Computed values

DFT-PBEsol run on Ti3Fe4Ga(110) surface (P4/mmm, #123), film 8.2 angstroms in thickness finished: average DOS within approximately ±0.2 eV of the Fermi level = 0.959 states/eV per atom, spin polarization ratio near the Fermi energy = -49.34 %, maximum site-projected spin moment = 1.595 μ_B
DFT-r2SCAN run on Ca5Zn2Sb (Fmmm, #69), neutral missing antimony atom, supercell of 32 atoms finished: average DOS within approximately ±0.4 eV of the Fermi level = 0.823 states/eV per atom
DFT-PBEsol run on HfMoO4 (I41/amd, #141), chromium-for-molybdenum substitution, 1-in-4 replacement finished: ΔE_sub = 0.38 eV
DFT-r2SCAN run on SrZnCl4(001) surface (I41/a, #88), film 14.3 angstroms in thickness finished: ionization potential (IP) = 7.92 eV
TASK run on Y2Cu3Si (Fmmm, #69), neutral missing yttrium atom (next to 8 Cu and 4 Si), supercell of 36 atoms finished: average DOS within approximately ±0.4 eV of the Fermi level = 0.473 states/eV per atom
DFT-PBEsol run on Ti2Nb3N5(001) surface (C2/m, #12), film 4.8 angstroms in thickness finished: vacuum work function = 3.50 eV
DFT-r2SCAN run on V2O3F3 (P1, #1), niobium-for-vanadium substitution (site 1 of 4), 1-in-12 replacement finished: cell spin magnetic moment = 6 μ_B, maximum site-projected spin moment = 0.775 μ_B
r²SCAN+D3(BJ) run on CdSbO2F (P21/m, #11) finished: calculated band-gap energy = 2.55 eV
PET-MAD-S 1.6 (machine-learned potential) run on LuTlPo2 (R-3m, #166) finished: shear modulus (VRH average) = 17.16 GPa, Hill-averaged Young's modulus = 42.66 GPa, elastic stiffness constant C11 = 56.70 GPa, elastic stiffness constant C12 = 12.70 GPa, elastic stiffness constant C13 = 18.65 GPa, elastic stiffness constant C33 = 37.85 GPa
sX-LDA run on CdZnSiGeAs4 (I-4, #82) finished: calculated band-gap energy = 1.33 eV
DFT (LDA) run on Fe2Co3Pd2 (C2/m, #12) finished: average DOS within approximately ±0.4 eV of the Fermi level = 1.141 states/eV per atom, spin polarization ratio near the Fermi energy = -49.01 %, maximum site-projected spin moment = 2.632 μ_B
rev-vdW-DF2 run on orthorhombic PdS2 finished: E_f = -0.39 eV per atom [observed: formation enthalpy = -81 kJ/mol (298 K, thermochemical tables)]
DFT-PBEsol run on Sr2MgIn3Al4 (P-4m2), Cd substituting for Al (site 1 of 3), 1 in 16 finished: average DOS within approximately ±0.4 eV of the Fermi level = 0.289 states/eV per atom
DFT-r2SCAN run on ZrAuIn (P63/mmc) finished: average DOS within approximately ±0.2 eV of the Fermi level = 0.326 states/eV per atom
DFT-r2SCAN run on UPt2Sn (P63/mmc, #194) finished: average DOS within approximately ±0.4 eV of the Fermi level = 0.904 states/eV per atom, spin polarization ratio near the Fermi energy = 32.46 %, maximum site-projected spin moment = 2.013 μ_B
DFT (LDA) run on GeSb2Se2Te2 (Cm, #8), bismuth-for-tellurium substitution (next to 3 Ge and 3 Sb), 1-in-12 replacement finished: calculated energy gap between occupied and unoccupied states = 0.000 eV
r²SCAN+SOC run on Mg2Ir2Si (P4/mbm) finished: E_f = -0.57 eV per atom
SOGGA run on CaPdRuGe2 (I-4m2), neutral Ca vacancy, 25-atom cell finished: average DOS within approximately ±0.4 eV of the Fermi level = 0.439 states/eV per atom
vdW-DF3-opt2 run on ordered NbW0.5Mo1.5(010) surface (Cmmm, #65), film 20.2 angstroms in thickness finished: vacuum work function = 4.74 eV
DFT-r2SCAN run on Mg3YCu3 (P63/m, #176) finished: volume = 18.5 Å³ per atom
DFT-HSE06 run on NbWMn4 (F-43m, #216) finished: average DOS within approximately ±0.4 eV of the Fermi level = 0.606 states/eV per atom, spin polarization ratio near the Fermi energy = -11.14 %, maximum site-projected spin moment = 2.674 μ_B
DFT-PBEsol run on LaRhSi3 (I4mm), neutral Rh vacancy, 25-atom cell finished: average DOS within approximately ±0.4 eV of the Fermi level = 0.359 states/eV per atom
PBEsol+D3(BJ) run on CaMg2Bi2 (Fmmm, #69) finished: average DOS within approximately ±0.4 eV of the Fermi level = 0.157 states/eV per atom
DFT-HSE06 run on Zr2AuZn (P4/mmm, #123) finished: average DOS within approximately ±0.4 eV of the Fermi level = 0.737 states/eV per atom